Simulation summary

crystal  space group  system  method  remark  E_vac − E_VBM [eV]  experiment
PdF2 (001)  Pa-3, #205  7.9 Å film  r²SCAN  doubtful: the cells may differ in a second way, such as a distortion that only some of them made, so their differences needn't come from the stated change  6.8  -
AlN (110)  F-43m, #216  12.4 Å film  r²SCAN  -  5.8  AlN (P63mc): ionisation energy = 9.5 eV (air-exposed epitaxial film, unchanged after sputter and anneal, synchrotron ARUPS)
α-quartz GeO2 (0001)  -  5.6 Å film  GGA-PBE  -  8.0  -
NaCl-type AgCl (110)  -  21.2 Å film  PW91  -  5.5  AgCl (Fm-3m): ionisation energy = 7.55 eV (UPS)
HAlO2  Pa-3  (001) surface, 9.5 Å film  GGA-PBE  -  6.9  -
Cd2SSe  P4/nmm  (100) surface, 4.0 Å film  GGA-PBEsol  -  5.1  -
rhombohedral GeSe  R3m, #160  atomically thin sheet, 1 layer  rev-vdW-DF2  doubtful  5.8  GeSe (orthorhombic (GeS-type, Pnma)): ionisation energy = 5.47 eV (photoemission)
InAlPSb (11-20)  R3m, #160  8.4 Å film  RPBE  -  4.7  -
BiSbSe2Te  R3m  sheet, 1 layer  revPBE+D3(BJ)  -  5.4  -
GaAl2As3 (100)  I-4m2, #119  4.0 Å film  GGA-PBE  -  5.5  -
WSSe  Cm  sheet, 3 layers  LDA  doubtful  5.3  -
ordered Mg0.5Zn0.5O (10-10)  R-3m, #166  5.2 Å film  GGA-PBEsol  -  4.1  -
MgCd2O3  P3m1  (11-20) surface, 3.4 Å film  HSE06@PBE  -  6.8  -
cotunnite-type BaI2 (001)  -  5.3 Å film  GGA-PBEsol  -  6.8  -
ordered Mg0.5Zn0.5Se  -  (11-20)-cut slab, about 8 Å thick ({110} on the underlying cubic axes), with Te for the outermost Se  HSE06+D3(BJ)-ATM  -  6.4  -
PtSe2  -  neutral Pt monovacancy (V_Pt) in a sheet, 36-atom cell  GGA-PBE  -  5.2  -
wurtzite GaN (10-10)  -  8.4 Å film  PBE0@PBE  -  6.9  GaN (P63mc): ionisation energy = 7.5 eV (p-type; sum of electron affinity and band gap)
CdI2-type SnSe2  -  atomically thin sheet, 2 layers  HSEsol  -  6.5  -
ordered In0.5Ga0.5Se  -  atomically thin sheet  revTPSS  doubtful  6.0  -
ordered InP0.5As0.5 (11-20)  R3m, #160  10.6 Å film  GGA-PBEsol  -  5.0  -
Al2CS (11-20)  R3m, #160  3.5 Å film  GGA-PBEsol  -  4.9  -
vacancy-ordered double perovskite Rb2PtI6 (111)  -  12.9 Å film  GGA-PBEsol  -  5.4  -
Hf3Zr2S9Se  Cm  sheet, 1 layer  PBE0@PBE  -  7.1  -
tetragonal SiS2 (110)  I-42d, #122  9.5 Å film  PBE+D3(BJ)  -  6.6  -
Pb6S5Se  C2/m  (100) surface, 18.9 Å film  GGA-PBE  -  4.1  -
InGaS3 (11-20)  R3c, #161  9.5 Å film  optB88-vdW  -  6.7  -
Sn2SSe  -  sheet  LDA  doubtful  4.7  -
Li2PdO2 (010)  Immm, #71  7.6 Å film  AM05  -  4.1  -
InGaNAs (11-20)  R3m, #160  3.6 Å film  GGA-PBEsol  -  5.2  -
Hg2ZnTe3 (100)  Imm2, #44  9.1 Å film  HSE  -  5.5  -
MgZn2Se3  P3m1  (11-20) surface, 6.1 Å film  GGA-PBEsol  -  5.8  -
LuNbO4 (110)  I4_1/amd, #141  10.1 Å film  r²SCAN  -  7.7  -